DFT results

## magnesium peroxide (Pa-3, No. 205)
DFT (PBEsol) results
remark: without LO-TO splitting
highest optical phonon frequency at Γ: 903 cm-1

## Au3Sn6BiSb2 (C2/m, No. 12), uniaxially strained by +1.5% along [001], zero transverse strain
r²SCAN+SOC results
mean density of states in a window of roughly ±0.4 eV centred on EF: 0.442 states/eV per atom

## La3Fe2Au2 (C2/m, No. 12)
PET-OMat-S (machine-learned potential) results
Hill-averaged shear modulus GH: 20.94 GPa
polycrystalline Young's modulus (Hill): 56.80 GPa
max. Γ phonon freq. (computed cell): 305.0 cm-1
Poisson's ratio (Voigt–Reuss–Hill average): 0.356
polycrystalline longitudinal sound velocity: 3.213 km/s
vt (polycrystal): 1.518 km/s

## Cd5HgZn2Se8 (P3m1)
DFT (PBEsol) results
ΔEf: -0.53 eV atom⁻¹

## Ga5Al2As4Sb3 (R3m)
DFT (LDA) results
remark: doubtful: it includes the strain energy of another functional's geometry
ΔEf: -0.22 eV atom⁻¹

## Pt2Ni2CuRu3 (Fmmm, No. 69), ε_biax = +2% in the (001) plane
PET-MAD-S 1.6 (machine-learned potential) results
lowest Γ-point phonon frequency excluding acoustic modes (imaginary reported as negative): 46.97 cm-1

## CuAlSnTe4 (I-4, No. 82)
DFT (r2SCAN) results
calculated minimum direct band gap: 0.704 eV

## PdInBi (P63mc)
PET-OMat-S (machine-learned potential) results
remark: without LO-TO splitting
highest optical phonon frequency at Γ: 146 cm-1

## CoW (Pm-3m, No. 221), with the lattice vectors of CoFe
SCAN results
remark: doubtful
mean carrier speed at the Fermi energy: 5.943 10⁵ m/s

## K2PtSeS (C2/c, No. 15)
DFT (r2SCAN) results
remark: doubtful: two programs disagree under PBEsol
hole eff. mass (directional harmonic avg.): 1.523 m_e

## RuNiSn4 (R-3m, No. 166)
hybrid DFT (HSE06) results
ΔEf: -0.18 eV atom⁻¹

## Re2FeSn3 (Cmmm, No. 65)
hybrid DFT (HSE06) results
remark: doubtful
lowest Γ-point phonon frequency excluding acoustic modes (imaginary reported as negative): 22.97 cm-1

## Cs2SnZn2Te4 (C2/m, No. 12)
DFT (LDA) results
ΔEf: -0.65 eV atom⁻¹

## AlB2-type magnesium diboride (P6/mmm, No. 191), -1.5% [11-20] uniaxial strain
TPSS results
mean density of states in a window of roughly ±0.2 eV centred on EF: 0.228 states/eV per atom
mean carrier speed at the Fermi energy: 8.340 10⁵ m/s

## Cu2IrMg (P4/mmm)
MS-B86bl results
V/N: 13.3 A^3/atom

## CuAu-ordered CuAlSe2 (P-4m2)
r²SCAN+D3(BJ) results
V/N: 21.1 A^3/atom
expt.: CuAlSe2 (I-42d): volume 21.54 Å³/atom (diffraction)

## ScZrN (P3m1, No. 156)
r²SCAN-L results
mean density of states in a window of roughly ±0.2 eV centred on EF: 0.703 states/eV per atom
mean carrier speed at the Fermi energy: 2.471 10⁵ m/s

## MgHg2Be2S5 (Imm2, No. 44)
DFT (PBEsol) results
V/N: 19.8 A^3/atom

## M-type lutetium tantalate, -1.5% [001] uniaxial strain
DFT (r2SCAN) results
E_strain: 2.468 meV per atom
uniaxial normal stress (compression negative): -4.452 GPa

## MgZnO2 (P-6m2, No. 187), external pressure of 2 GPa
PBEsol+D3(BJ) results
V/N: 10.8 A^3/atom

## Ra3SrCa2Se3Te3 (Cm, No. 8)
hybrid DFT (HSE06) results
calculated Eg: 2.51 eV

## HfSnS2Se2 (C2/m, No. 12)
MS-B86bl results
remark: doubtful: it includes the strain energy of another functional's geometry
ΔEf: -0.82 eV atom⁻¹

## Fr2MoOI5 (I4mm, No. 107)
DFT (r2SCAN) results
remark: not the ground state; without LO-TO splitting
highest optical phonon frequency at Γ: 984 cm-1

## Sn2Pb3Se2Te3 (R3m, No. 160), -2.4% [1-100] uniaxial strain
MACE-MPA-0 (machine-learned potential) results
lowest Γ-point phonon frequency excluding acoustic modes (imaginary reported as negative): 25.94 cm-1

## CdI2-type hafnium disulfide, external pressure of 3 GPa
PET-MAD-S 1.6+D3(BJ) (machine-learned potential) results
V/N: 20.7 A^3/atom

## Sr2AsCl (R-3m), +1% biaxial strain in the (0001) plane
DFT (r2SCAN) results
static k value: 13.4

## TaW2CN2 (Amm2, No. 38)
PET-OMAD-S (machine-learned potential) results
V/N: 10.4 A^3/atom

## Sn6SSeTe4 (P3m1, No. 156), with the lattice vectors of Ge6SSeTe4
rVV10 results
average nearest-neighbor distance ⟨dNN⟩: 2.984 Å
d_avg (Sn site to first-shell neighbours): 2.984 Å

## LaTeBr (P4/nmm)
PET-OMAD-S (machine-learned potential) results
lowest Γ-point phonon frequency excluding acoustic modes (imaginary reported as negative): 40.97 cm-1
isotropic average of the lattice thermal conductivity tensor at room temperature: 0.785 W m⁻¹ K⁻¹
lattice thermal conductivity perpendicular to the c axis at room temperature: 0.854 W m⁻¹ K⁻¹
c-axis κ_lat at room temperature: 0.648 W m⁻¹ K⁻¹
κl,avg (300 K, no isotope scattering): 0.786 W m⁻¹ K⁻¹

## La2AsTe (R-3m, No. 166)
DFT (PBEsol) results
mean density of states in a window of roughly ±0.2 eV centred on EF: 0.440 states/eV per atom
mean carrier speed at the Fermi energy: 5.431 10⁵ m/s
Hill-averaged shear modulus GH: 35.54 GPa
polycrystalline Young's modulus (Hill): 90.43 GPa
elastic stiffness coefficient c11: 112.0 GPa
elastic stiffness coefficient c12: 33.71 GPa

## Ti2MoAl (P4/mmm, No. 123)
hybrid DFT (HSE06) results
mean density of states in a window of roughly ±0.2 eV centred on EF: 0.423 states/eV per atom
mean carrier speed at the Fermi energy: 4.873 10⁵ m/s
Hill-averaged shear modulus GH: 59.92 GPa
polycrystalline Young's modulus (Hill): 158.4 GPa
elastic stiffness coefficient c11: 259.2 GPa
elastic stiffness coefficient c12: 109.8 GPa

## LaNiO4 (P-1)
DFT (r2SCAN) results
net spin moment: 0.17 Bohr magnetons per atom